{"formula": "ordered CdSe0.5Te0.5", "sg": "R-3m, no. 166", "xc": "PBEsol", "density of states N(E) averaged over approximately EF ± 0.2 eV [states/eV per atom]": 0.333, "average electron speed at the Fermi level [10⁵ m/s]": 4.742}
{"formula": "ordered Sn0.25Ge0.5Si0.25O2", "sg": "Imm2, no. 44", "case": "under biaxial strain of +1.5% in the (100) plane", "xc": "PBEsol", "lattice parameter a [Å]": 6.229, "lattice constant b [Å]": 6.466, "c [Å]": 5.942, "D_calc [g cm⁻³]": 5.828, "⟨dNN⟩ [Å]": 1.863, "shortest bond length from Si to its first coordination sphere [Å]": 1.816}
{"formula": "PbTiI6", "sg": "R3, no. 146", "xc": "PET-OMat-S+D3(BJ) (machine-learned potential)", "mean atomic volume [Å^3/atom]": 38.7}
{"formula": "Al2CS", "sg": "R3m, no. 160", "case": "under biaxial strain of -2% in the (0001) plane", "xc": "PBEsol", "strain energy Es [meV atom⁻¹]": 11.32, "half-trace of the in-plane stress tensor (compression negative) [GPa]": -6.020}
{"formula": "hexagonal YAlO3", "sg": "P63/mmc", "case": "-0.8% uniaxial strain along [1-100]", "xc": "r²SCAN", "average lateral strain [%]": 0.257}
{"formula": "V4In2BO", "sg": "P-3m1", "xc": "r²SCAN", "density of states at the Fermi level [states/eV per atom]": 0.676}
{"formula": "ordered Mg0.5Zn0.5Se", "sg": "P3m1, no. 156", "case": "biaxially strained by +2.4% in the (0001) plane, cell otherwise fixed", "xc": "PBE", "remark": "without LO-TO splitting", "ω_max(Γ) [cm^-1]": 262}
{"formula": "Al2SeS", "sg": "P-6m2", "case": "+3% biaxial strain in the (0001) plane", "xc": "HSE06@PBE", "calculated VBM–CBM gap [eV]": 1.82}
{"formula": "In2PAs", "sg": "P-4m2", "case": "+3% uniaxial strain along [001]", "xc": "HSE06", "calculated minimum direct band gap [eV]": 0.788}
{"formula": "AgInPCl", "sg": "P3m1, no. 156", "xc": "PET-OMAD-S+D3(BJ) (machine-learned potential)", "bulk modulus B [GPa]": 54}
{"formula": "CdMnO2", "sg": "R-3m, no. 166", "case": "pressurized to 10 GPa", "xc": "SevenNet-l3i5 (machine-learned potential)", "mean atomic volume [Å^3/atom]": 11.6}
{"formula": "fluorite-type CoSi2", "case": "+0.5% uniaxial deformation along [111]", "xc": "PBEsol", "mean atomic volume [Å^3/atom]": 12.5, "expt.": "unstrained CoSi2 (Fm-3m): volume = 12.87 Å³/atom (diffraction)"}
{"formula": "half-Heusler MgNiBi", "sg": "F-43m", "xc": "PET-OMat-S (machine-learned potential)", "mean atomic volume [Å^3/atom]": 20.4}
{"formula": "4H-SiC", "sg": "P63mc, no. 186", "case": "+3% uniaxial deformation along [0001]", "xc": "GFN1-xTB (tight binding)", "CBM effective mass [m0]": 0.53, "expt.": "unstrained SiC (4H, P63mc): electron mass = 0.36 m_e (300 K)"}
{"formula": "ordered Ga0.5Al0.5N", "sg": "P3m1, no. 156", "case": "under biaxial strain of -3% in the (0001) plane", "xc": "PET-OMat-S (machine-learned potential)", "mean atomic volume [Å^3/atom]": 10.7}
{"formula": "TiMoRu2N2", "sg": "P4mm", "xc": "WC", "density of states N(E) averaged over approximately EF ± 0.2 eV [states/eV per atom]": 0.771}
{"formula": "ZrSi5C5Sn", "sg": "P3", "xc": "PBE", "density of states N(E) averaged over approximately EF ± 0.4 eV [states/eV per atom]": 0.244}
{"formula": "rock-salt SnP", "sg": "Fm-3m", "xc": "PBEsol", "density of states N(E) averaged over approximately EF ± 0.2 eV [states/eV per atom]": 0.316, "average electron speed at the Fermi level [10⁵ m/s]": 14.05, "direction-averaged Drude plasma frequency [eV]": 8.919, "directionally averaged resistivity–mean free path product [10⁻¹⁶ Ω m²]": 8.853}
{"formula": "Ga3Al3As2Sb4", "sg": "Cm, no. 8", "case": "under biaxial strain of -2.4% in the (100) plane", "xc": "r²SCAN", "mean atomic volume [Å^3/atom]": 26.0}
{"formula": "In4GaYN6", "sg": "Cm, no. 8", "xc": "PET-MAD-S 1.6 (machine-learned potential)", "isotropic shear modulus μ (Hill approximation) [GPa]": 53.22, "isotropic Young's modulus in the Voigt–Reuss–Hill (VRH) scheme [GPa]": 141.3, "ν_VRH": 0.328, "polycrystalline longitudinal elastic wave velocity vl [km s⁻¹]": 5.706, "transverse wave speed cT in a polycrystalline solid [km s⁻¹]": 2.889, "Debye temperature from elastic wave velocities [K]": 388.9}
{"formula": "CdZn5S6", "sg": "P3m1, no. 156", "case": "under biaxial strain of +2% in the (0001) plane", "xc": "PBE", "out-of-plane strain normal to (0001) [%]": -1.201}
{"formula": "ordered Mg0.5Cd0.25Zn0.25O", "sg": "Pm, no. 6", "xc": "AM05", "mean atomic volume [Å^3/atom]": 13.0}
{"formula": "ordered WS0.5Se1.5", "sg": "Pmn21, no. 31", "case": "under biaxial strain of -2.25% in the (001) plane", "xc": "GFN1-xTB (tight binding)", "remark": "doubtful", "harmonic mean of the directional hole effective masses [m0]": 0.919}
{"formula": "SiO2", "sg": "Pna21, no. 33", "case": "-3% uniaxial deformation along [001]", "xc": "HSE06@PBE", "calculated minimum direct band gap [eV]": 7.551, "expt.": "unstrained SiO2 (P42/mnm): optical gap = 8.75 eV (single crystal, 290 K, optical absorption threshold)"}
{"formula": "AuScSSe", "sg": "Pmm2, no. 25", "xc": "PBE+D3(BJ)", "ΔEf [eV atom⁻¹]": -1.02}
{"formula": "Ga5AlN6", "sg": "Cm", "case": "-1.5% biaxial strain in the (001) plane", "xc": "PBE", "lattice parameter a [Å]": 11.63, "lattice constant b [Å]": 3.155, "c [Å]": 7.683, "D_calc [g cm⁻³]": 5.606, "⟨dNN⟩ [Å]": 1.933, "shortest bond length from Al to its first coordination sphere [Å]": 1.903}
{"formula": "ordered Sn0.5Ge0.5Se", "case": "ultrathin sheet, uniaxial strain of +3.2% in the sheet plane, transverse to the shortest primitive vector", "xc": "PBE", "remark": "doubtful: the k-points may have missed a band edge, or a crossing of bands", "IP [eV]": 4.43}
{"formula": "B2 CoAl", "sg": "Pm-3m", "case": "at 15 GPa", "xc": "LDA", "density of states N(E) averaged over approximately EF ± 0.2 eV [states/eV per atom]": 0.353, "average electron speed at the Fermi level [10⁵ m/s]": 3.643}
{"formula": "TiAs", "sg": "Fm-3m, no. 225", "case": "under biaxial strain of -3% in the (001) plane", "xc": "WC", "mean atomic volume [Å^3/atom]": 15.9}
{"formula": "AgZr2", "sg": "I4/mmm, no. 139", "xc": "LDA", "remark": "without LO-TO splitting", "ω_max(Γ) [cm^-1]": 204}
{"formula": "Mg2ZnO3", "sg": "P-3m1, no. 164", "case": "under biaxial strain of -0.75% in the (0001) plane", "xc": "GW (G0W0 from PBE)", "calculated VBM–CBM gap [eV]": 5.13}
{"formula": "In4Al4NP7", "sg": "Cm, no. 8", "xc": "SevenNet-0 (machine-learned potential)", "mean atomic volume [Å^3/atom]": 22.0}